## rocksalt lithium hydride, ε = +1.6% along [111], all other strain components zero
GGA-PBEsol results
remark: without LO-TO splitting
highest optical phonon frequency at Γ: 613 1/cm
experiment: unstrained LiH (Fm-3m): highest zone-centre phonon 590.4 cm⁻¹ (zone-centre TO phonon)

## strontium peroxide (I4/mmm)
r²SCAN results
remark: without LO-TO splitting
highest optical phonon frequency at Γ: 931 1/cm
experiment: highest zone-centre phonon 865 cm⁻¹ (powder, Raman)

## Pt3Cu4Al5 (Cmm2)
EAM (force field) results
remark: doubtful: it relaxed to a cell whose proportions differ from the given one's by over 8%; without LO-TO splitting
highest optical phonon frequency at Γ: 332 1/cm

## Li2HgSn (F-43m)
PET-OMAD-S (machine-learned potential) results
remark: without LO-TO splitting
highest optical phonon frequency at Γ: 279 1/cm